First-principles data

At the DFT-r2SCAN level, Rb$_{2}$NaInI$_{4}$ (P2/m) (+1.5% biaxial strain in the (100) plane) shows a lattice constant a of 8.538 Å, a lattice constant b of 5.060 Å, a lattice constant c of 8.843 Å, a density of 3.770 g/cm³, a mean distance to the nearest neighbour of 3.464 Å and a shortest distance from Rb to its first shell of neighbours of 3.613 Å.
According to HISS, Pb$_{2}$Zn$_{2}$S$_{3}$Te (Pm) has a volume of 26.3 Å³/atom.
According to DFT-HSE06, TiTaAgAl (Pmmm) has a formation energy of -0.05 eV/atom.
According to DFT-r2SCAN, GdCo$_{3}$B$_{2}$ (P6/mmm) has a volume of 10.8 Å³/atom. In experiments on it, the volume is 11.15 Å³/atom (diffraction).
According to RPA@r2SCAN, LiOsF$_{6}$ (R$\bar{3}$) has a formation energy of -2.12 eV/atom.
At the DSH level, TiSiC2 (P3m1) shows a computed band gap of 1.92 eV.
At the DFT-HSE06 level, Cd$_{4}$Zn$_{2}$Se$_{5}$Te (P3m1) (at 1 GPa) shows a computed band gap of 0.78 eV.
At the DFT-r2SCAN level, Sr2Ag3In (Cm) (on the lattice of Ba2Ag3In) shows a density of states within about 0.2 eV of the Fermi level of 0.561 states/eV per atom, a Drude plasma energy (mean over directions) of 3.107 eV and a resistivity times mean free path, ρλ (mean over directions) of 23.43 10⁻¹⁶ Ω m².
According to r2SCAN+rVV10, Ca$_{2}$RuIrGaSi (Pmm2) has a density of states within about 0.4 eV of the Fermi level of 0.334 states/eV per atom.
According to DFT-HSE06, In3GaP3As (Pm) has a lowest optical phonon at the zone centre (negative if imaginary) of 59.51 cm⁻¹.
According to rev-vdW-DF2, 2H-SnS$_{2}$ has a lowest optical phonon at the zone centre (negative if imaginary) of 194.2 cm⁻¹, a mean lattice thermal conductivity at 300 K of 9.543 W/(m K), a lattice thermal conductivity across the c axis at 300 K of 13.30 W/(m K) and a mean lattice thermal conductivity at 300 K with a single isotope of each element of 9.734 W/(m K). In experiments on SnS2 (P-3m1), the thermal conductivity is 3.45 W/(m K) (nanostructure, 16 nm, in the basal plane, 295 K, microfabricated thermoelectric measurement platform).
At the TM level, Hg$_{2}$SnSiAs$_{4}$ (I$\bar{4}$2m) shows a density of states within about 0.2 eV of the Fermi level of 0.095 states/eV per atom.
According to DFT-HSE06, BeGeN2 (I-42d) (+0.8% biaxial strain in the (100) plane) has a computed band gap of 4.34 eV. When unstrained BeGeN2 (Pmc21) is measured, the band gap is 4.9 eV (powder, diffuse reflectance).
According to PET-MAD-S 1.6 (machine-learned potential), RbSnScF6 (P1) (remark: doubtful) has a shear modulus (Hill average) of 11.68 GPa, a Young's modulus (Hill average) of 29.20 GPa, a Poisson's ratio (Hill average) of 0.250, a longitudinal speed of sound in a polycrystal of 2.985 km/s, a transverse speed of sound in a polycrystal of 1.723 km/s and an elastic Debye temperature of 221.4 K.
According to DFT-PBEsol, MoNi$_{2}$Al$_{3}$ (P4/mmm) has a bulk modulus of 179 GPa.
According to PET-OMat-S (machine-learned potential), MnCu$_{4}$In (F$\bar{4}$3m) (+3% uniaxial strain along [110]) has a volume of 14.3 Å³/atom.
According to r2SCAN+rVV10, ZnTl2SnP4 (I-42m) has a volume of 24.7 Å³/atom.
At the PET-OMAD-S (machine-learned potential) level, GaAlS$_{2}$Se (Cm) (+1% biaxial strain in the (100) plane, other dimensions held) shows a lowest optical phonon at the zone centre (negative if imaginary) of 77.98 cm⁻¹.
According to r2SCAN+rVV10, SrNiAgZn (R3m) has a computed band gap of 0.00 eV.
According to PBEsol on HSE06 bands + spin-orbit coupling, Ga$_{2}$BP$_{3}$ (P3m1) (+1.2% uniaxial strain along [0001]) has an electron mobility at 300 K (mean over directions) of 192.3 cm²/(V s), an electron mobility at 300 K (along the stress) of 200.3 cm²/(V s), an electron mobility at 300 K (across the stress, on average) of 188.4 cm²/(V s), a hole mobility at 300 K (mean over directions) of 464.3 cm²/(V s), a hole mobility at 300 K (along the stress) of 206.0 cm²/(V s) and a hole mobility at 300 K (across the stress, on average) of 593.4 cm²/(V s).
According to DFT-PBEsol, Rb$_{2}$Sr$_{2}$AsSb (P4mm) (remark: doubtful) has a mean electronic relative permittivity of 6.253 and a long-wavelength refractive index (mean over directions) of 2.501.
According to DFT-PBEsol, LuRhPt (Imma) has a bulk modulus of 189 GPa.
According to DFT-PBEsol, TaIrRhIn (I$\bar{4}$m2) has a formation energy of -0.43 eV/atom.
At the MACE-MPA-0 (machine-learned potential) level, Cs$_{2}$Ge$_{2}$O$_{3}$ (R$\bar{3}$m) shows a volume of 26.2 Å³/atom.
At the DFT-PBEsol level, Sc2Ni2Ge (Immm) (+3% biaxial strain in the (010) plane, other dimensions held) shows a computed band gap of 0.00 eV.
According to DFT-HSE06, AgInC$_{4}$P$_{2}$N$_{2}$ (Cmm2) has a computed smallest direct gap of 4.359 eV.
At the vdW-DF3-opt2 level, Cd$_{2}$ScZn (F$\bar{4}$3m) shows a density of states within about 0.2 eV of the Fermi level of 0.378 states/eV per atom and a mean Fermi velocity of 6.750 10⁵ m/s.
According to MS2, SrRhAl4Si2 (P4/mmm) has a computed band gap of 0.00 eV.
At the PBEsol+DMFT level, Pb2Mn2S3Te (Pm) shows a largest lasting moment of a d shell in the paramagnet of 4.734 μB and a largest instantaneous moment of a d shell of 4.763 μB.
According to PBE0, MgCd3SeTe3 (R3m) (+1.2% shear strain between [11-20] and [0001]) has a computed band gap of 2.31 eV.
According to DFT-HSE06, NaBeAs (P4/nmm) (remark: without LO-TO splitting) has a highest zone-center phonon frequency of 549 cm-1.
At the DFT-PBEsol level, AuInSe$_{2}$ (C2) (remark: doubtful) shows a mean electronic relative permittivity of 12.05 and a long-wavelength refractive index (mean over directions) of 3.472.